Al6NP4As (P3m1) by GFN1-xTB (tight binding) → V/N 20.0 Å^3/atom
IrAu7 (Fm-3m) by MACE-MPA-0 (machine-learned potential) → lowest zone-center optical phonon frequency (negative if imaginary) 54.45 1/cm
MoZrSe3Te (Pm) by r²SCAN+rVV10 → volumetric mass density 6.383 g/cm³, avg. NN distance rNN 2.619 Å, lattice parameter a 6.219 Å, unit-cell edge length b 3.577 Å, c lattice constant 6.453 Å, angle β between the conventional lattice vectors a and c 90.05 degrees
lithium hexafluoroplumbate(IV) (R3) by PBEsol+D3 (remark: doubtful) → direction-averaged hole mass mh (harmonic mean) 5.080 m0
ZrP2O6H2 (P-3m1), +0.8% biaxial strain in the (0001) plane by rev-vdW-DF2 → direction-averaged hole mass mh (harmonic mean) 1.911 m0, strain energy per atom 0.936 meV/atom, mean in-plane stress (negative in compression) 1.619 GPa
Pb2NbSnO6 (P4/mmm) by DFT (r2SCAN) → volumetric mass density 8.797 g/cm³, avg. NN distance rNN 2.192 Å, lattice parameter a 4.085 Å, mean distance d_avg of the 6 nearest atoms from the Nb site 2.026 Å
Co3Si (P6_3/mmc), -3% [1-100] uniaxial strain by GFN1-xTB (tight binding) → strain energy per atom 6.727 meV/atom, uniaxial stress (tension positive) -6.745 GPa
dizirconium silicide (I4/mcm) by SevenNet-l3i5 (machine-learned potential) → ΔHf -0.77 eV/atom; vs lab value: formation enthalpy -208.36 kJ/mol (298 K)
Heusler TiNi2Ga (Fm-3m) by DFT (r2SCAN) → volumetric mass density 7.850 g/cm³, avg. NN distance rNN 2.527 Å, lattice parameter a 5.837 Å, mean distance d_avg of the 8 nearest atoms from the Ni site 2.527 Å; vs lab value: a = 5.88 Å (diffraction)
V3IrN (Pm-3m), lattice parameters set to Fe3IrN values by r²SCAN-L → theoretical band gap 0.00 eV
Sc4MoIr3 (I4/mmm) by PET-OMat-S (machine-learned potential) → ΔHf -0.65 eV/atom
Sc2BiSb (P-6m2) by MACE-MPA-0 (machine-learned potential) → G_VRH 36.85 GPa, Young's modulus E in the Hill approximation 92.14 GPa, frequency of the highest optical mode at Γ in the computed cell 230.4 1/cm, ΔE relative to the P3m1 ordered structure (25% unlike pairs) -0.373 meV/atom, Poisson's ratio (Hill) 0.250, longitudinal sound speed in the polycrystalline material 4.108 km/s
TlHgF3 (Pm-3m) by DD-PBE0 → theoretical band gap 4.13 eV
V2CrMn (Fm-3m) by rev-vdW-DF2 → theoretical band gap 0.00 eV
WMoIrCu (Pmm2), +1% [010] uniaxial strain by DFT (PBEsol) → V/N 14.2 Å^3/atom
CaNiF5 (Immm) by DFT (PBEsol) (remark: doubtful: it relaxed to a cell whose proportions differ from the given one's by over 8%) → highest spin magnetic moment among all atomic sites 0.511 μ_B
silver sesquioxide (Fdd2) by DFT (r2SCAN) → theoretical minimum direct band gap 0.839 eV
C2H6IBi (Pbca) by DFT-LDA (remark: doubtful: it includes the strain energy of another functional's geometry) → ΔHf -0.18 eV/atom
Co3Al2 (P4/mmm), +1% biaxial strain parallel to (001) by MEAM (force field) → strain energy per atom 1.854 meV/atom, mean in-plane stress (negative in compression) 2.504 GPa
Ba2Ca2LiZn (Amm2) by DFT-LDA (remark: doubtful: it relaxed to a cell whose proportions differ from the given one's by over 8%) → density of electronic states g(E) within roughly 0.2 eV on either side of the Fermi level 0.914 states/eV per atom
germanium(IV) selenide (Pa-3) by MS2 (remark: doubtful: it includes the strain energy of another functional's geometry) → total energy with respect to the P41212 structure 164.1 meV/atom
Ta2NiMo6 (C2/m) by HSE12s → theoretical band gap 0.00 eV
C20H10N2 (P-1) by rVV10 → me* 3.03 m0
Rh2CoBi (I4/mmm) by vdW-DF2 → density of electronic states g(E) within roughly 0.2 eV on either side of the Fermi level 0.458 states/eV per atom, avg. Fermi velocity vF 4.273 10⁵ m/s, spin polarization around the Fermi energy 7.17 %, highest spin magnetic moment among all atomic sites 1.560 μ_B, spin-orbit-induced magnetic anisotropy energy (positive for an easy axis) 0.100 meV/atom, magnetocrystalline anisotropy energy per unit volume (positive values favor an easy axis) 1.068 MJ/m³
barium squarate (I4_1/amd) by hybrid DFT (HSE06) → theoretical band gap 5.67 eV
Pd3Pt3Ge8 (P2/m) by PET-OMat-S (machine-learned potential) → V/N 18.2 Å^3/atom
Ti2CrN3 (I4/mmm), -2.25% biaxial strain parallel to (001) by MACE-MPA-0 (machine-learned potential) → V/N 8.9 Å^3/atom
SbAlPAs (Pmm2) by DFT (PBEsol) → V/N 25.3 Å^3/atom
beta-stannous sulfide, uniaxial [010] strain of +1.6%, laterally clamped by r²SCAN+rVV10 → theoretical band gap 0.29 eV; vs lab value: unstrained SnS (orthorhombic, Pnma): band gap 1.08 eV
Ge3Sn4 (P-3m1) by DFT (PBEsol) → V/N 24.2 Å^3/atom
TiCo2Si6 (P-3m1), -3% biaxial strain parallel to (11-20) by DFT (r2SCAN) → lattice parameter a 3.589 Å, c lattice constant 10.51 Å, volumetric mass density 4.610 g/cm³, avg. NN distance rNN 2.265 Å, minimum first-shell distance around Ti 2.548 Å, d_max from Ti to its first coordination shell 2.780 Å
TaF3Br (C2/m) by r²SCAN+D3(BJ) → volumetric mass density 5.394 g/cm³, avg. NN distance rNN 2.052 Å, lattice parameter a 10.93 Å, unit-cell edge length b 6.275 Å, c lattice constant 7.833 Å, angle β between the conventional lattice vectors a and c 133.2 degrees